Calculated properties

formula; symmetry; system; method; remark; result; lab value
Se3 Ta2; P2_1/m; (001) biaxial strain, ε = -3%; r2SCAN; -; "unit cell dimension a 6.412 Å; lattice parameter b 3.323 Å; cell parameter along the c axis 9.430 Å; mass density 10.16 g/cm^3; avg. NN distance r_NN 2.566 Å; min. Se–1NN distance 2.502 Å"; "Se3 Ta2 (P21/m): a = 6.495, b = 3.408, c = 9.206 Å (cell quoted from ICSD 42982, on the paper's own axes); unstrained Se3 Ta2 (Mo2S3 type, P21/m): density 10.04 g/cm³ (X-ray density, X-ray diffraction)"
zinc blende HgS; -; -3.6% [111] uniaxial strain, lateral dimensions fixed; sX-LDA; -; "computed lowest direct bandgap 0.224 eV; total energy per atom referenced to zero strain 10.99 meV per atom; axial stress under uniaxial loading (tensile positive) -3.677 GPa"; HgS (F-43m): optical gap 0.54 eV (film, absorption edge from transmission and reflection)
C1 Sc1 Te1 Y1; P6_3mc; -; OFR2; -; formation energy -1.04 eV atom⁻¹; -
Cd1 K2 Si1 Te4; I-42m; (110) biaxial strain, ε = +3%; HSE06; -; computed electronic band gap 1.93 eV; -
GeH3Cl; Cmc21; at 3 GPa; HSE06+D3; -; electron effective mass 0.49 m_0; -
Ag1 Pd1 Sn6; R-3; -; HSE06; -; volume per atom 24.9 Å³ per atom; -
Au3 In1 Mn1; P2_1/m; -; HSE06; -; formation energy -0.28 eV atom⁻¹; -
In3 N4 Sc1; P-43m; -; HSE06; -; "computed lowest direct bandgap 2.093 eV; Voigt–Reuss–Hill shear modulus 54.37 GPa; Young's modulus E in the Hill approximation 145.0 GPa; c11 184.4 GPa; c12 125.7 GPa; c44 82.07 GPa"; -
Rh2Co3; Fmmm; at 2.5 GPa; PBEsol; -; "unit cell dimension a 2.644 Å; lattice parameter b 4.323 Å; cell parameter along the c axis 21.00 Å; mass density 10.59 g/cm^3; avg. NN distance r_NN 2.420 Å; min. Co–1NN distance 2.360 Å"; -
Co1 Ru1 Si1; P4/nmm; -; SevenNet-l3i5 (machine-learned potential); -; "c44 53.96 GPa; VRH Poisson's ratio 0.337; polycrystalline P-wave velocity 5.220 km s⁻¹; transverse acoustic velocity v_T in polycrystalline form 2.588 km s⁻¹; Debye temperature from elastic wave velocities 372.8 K"; -
RhPbS; P21/c; -; r2SCAN; -; formation energy -0.48 eV atom⁻¹; -
Sc2PAlO6; R3; on the lattice of Sc2VAlO6; r2SCAN; doubtful; computed electronic band gap 2.97 eV; -
Sc4 Se1 Te3; Cmmm; uniaxial strain ε = -1.2% along [100]; r2SCAN; -; volume per atom 24.2 Å³ per atom; -
Hf2 O8 Ti1 V1; C222; (100) plane strained biaxially by +2%, remaining dimensions unchanged; PBEsol; -; magnetic moment 0.08 μ_B/atom; -
orthorhombic CHN; Imm2; -; PET-MAD-S 1.6+D3(BJ) (machine-learned potential); -; formation energy 0.31 eV atom⁻¹; -
As2 Ca1 Li4; R-3m; -; SevenNet-0 (machine-learned potential); -; bulk modulus 42 GPa; -